half-Heusler VRuSb: calculated and measured properties

### Lattice constant a
| source | value | notes |
|---|---|---|
| DFT-r2SCAN | 6.007 Å | calculated |
| DFT-PBE | 6.037 Å | calculated |
| DFT-PBEsol | 5.973 Å | calculated |
| lab | 6.065 Å | experimental value quoted from Evers et al. |